{"compound": "Al2Cu2Sr", "space_group": "No. 139", "system": "(112) slab", "method": "r²SCAN", "work function [eV]": 3.42}
{"compound": "MgCu3", "space_group": "R-3m", "method": "r²SCAN", "volume [Å³ per atom]": 13.5}
{"compound": "La2O3 (lanthanum oxide)", "space_group": "No. 12", "method": "r²SCAN", "volume [Å³ per atom]": 18.3, "experimental value": "La2O3 (Ia-3): volume = 18.62 Å³/atom (diffraction)"}
{"compound": "VTa3P4", "space_group": "No. 25", "method": "r²SCAN", "net magnetic moment [μB per atom]": 0.00}
{"compound": "VO2(M1)", "space_group": "P21/c", "method": "r²SCAN+U", "volume [Å³ per atom]": 9.9, "experimental value": "volume = 9.79 Å³/atom (diffraction)"}
{"compound": "GaRu4Sc4", "space_group": "No. 107", "method": "r²SCAN", "formation energy [eV per atom]": -0.62}
{"compound": "ReCaRbO5", "space_group": "No. 63", "method": "r²SCAN", "volume [Å³ per atom]": 16.6}
{"compound": "AgBiI4 (silver bismuth tetraiodide)", "space_group": "No. 13", "method": "HSE06", "calculated least direct gap [eV]": 2.90, "experimental value": "AgBiI4 (alloy, Fd-3m): smallest direct gap = 1.8 eV (film, UV-vis absorption)"}
{"compound": "Cu2PbS3", "space_group": "No. 9", "method": "HSE06", "density [g/cm³]": 5.63, "energy above competing phases [meV/atom]": 86}
{"compound": "Zr6CuAu2", "space_group": "Fmmm", "system": "(001) surface", "method": "r²SCAN", "surface energy [J/m²]": 1.59}
{"compound": "Ru2PS3", "space_group": "No. 4", "system": "(001) slab", "method": "r²SCAN", "remark": "on (001), O next to Ru, H to S", "barrier to splitting gaseous H2O in r2SCAN [eV]": 0.41, "barrier to splitting adsorbed H2O in r2SCAN [eV]": 1.19, "transition-state energy for splitting H2O in r2SCAN [eV]": 0.41, "energy of H2O's fragments side by side in r2SCAN [eV]": 0.38}
{"compound": "ordered Hf0.5Ti0.5O2", "space_group": "No. 141", "system": "neutral oxygen vacancy defect", "method": "r²SCAN", "change of the net moment by a vacancy [μB]": 0.00}
{"compound": "ZnMn2B2", "space_group": "No. 65", "system": "double counting: fixed, kelvin: 600", "method": "r²SCAN+DMFT at 600 K with a fixed double counting, paramagnetic", "paramagnet's gap by DMFT [eV]": 0.0, "paramagnet's largest lasting local moment along one axis by DMFT [μB]": 0.60, "largest instantaneous local moment along one axis by DMFT [μB]": 2.03}
{"compound": "Pt2NiTa", "space_group": "No. 59", "method": "r²SCAN", "shear modulus [GPa]": 100, "Young's modulus [GPa]": 266}
{"compound": "ZrMgGd2O6", "space_group": "No. 14", "method": "r²SCANh", "net magnetic moment [μB per atom]": 0.00}
{"compound": "Pt3Sc2Sm3", "space_group": "No. 193", "system": "(11-22) slab", "method": "r²SCAN", "work function [eV]": 3.20}
{"compound": "NbAlPbCaO6", "space_group": "No. 146", "method": "r²SCAN", "density [g/cm³]": 6.61, "energy above competing phases [meV/atom]": 43, "cohesive energy [eV/atom]": 5.98}
{"compound": "Sr2BiVO6", "space_group": "Cmc21", "system": "(130) surface", "method": "r²SCAN", "ionization potential [eV]": 4.79}
{"compound": "Mg16Ca7LiF48", "space_group": "No. 1", "method": "r²SCAN", "bulk modulus [GPa]": 61}
{"compound": "Ru3OsGeSi3", "space_group": "P21", "method": "r²SCAN", "shear modulus [GPa]": 103, "Young's modulus [GPa]": 267}
{"compound": "ScSb4Te2", "space_group": "R-3m", "method": "r²SCAN+D4", "volume [Å³ per atom]": 30.6}
{"compound": "corundum-type rhodium(III) oxide", "method": "r²SCAN+rVV10", "shear modulus [GPa]": 112, "Young's modulus [GPa]": 294}
{"compound": "Ca14NaB5N15", "space_group": "No. 75", "method": "r²SCAN", "net magnetic moment [μB per atom]": 0.00}
{"compound": "ordered HfGa0.5Al0.5", "space_group": "No. 38", "system": "(102) slab", "method": "r²SCAN", "surface energy [J/m²]": 1.97}
{"compound": "AlV16Si14As17", "space_group": "No. 35", "method": "r²SCAN", "volume [Å³ per atom]": 14.4}
{"compound": "ordered In0.125Ga0.625Al0.25N", "space_group": "No. 119", "method": "r²SCAN+rVV10", "formation energy [eV per atom]": -0.83}
{"compound": "In2Te", "space_group": "No. 164", "system": "(02-21) slab", "method": "r²SCAN+rVV10", "work function [eV]": 3.83}
{"compound": "Sc2O", "space_group": "P-3m1", "method": "r²SCAN+rVV10", "formation energy [eV per atom]": -2.16}
{"compound": "CoCa2Si", "space_group": "No. 160", "method": "r²SCAN", "largest atomic moment [μB]": 0.85, "magnetisation [T]": 0.00, "size of the spin polarisation at Fermi level [%]": 0.00, "lead of parallel spins over the best other order [meV per magnetic atom]": -10}
{"compound": "InSc5N5", "space_group": "No. 123", "method": "r²SCAN", "density [g/cm³]": 4.81, "energy above competing phases [meV/atom]": 117, "cohesive energy [eV/atom]": 6.09, "states at Fermi level [per eV per atom]": 0.08}
{"compound": "WTaLiO6", "space_group": "No. 102", "method": "r²SCAN", "net magnetic moment [μB per atom]": 0.00}
{"compound": "CsPS4", "space_group": "C2221", "method": "HSE06", "calculated least direct gap [eV]": 3.52, "calculated band gap with spin-orbit coupling [eV]": 3.51}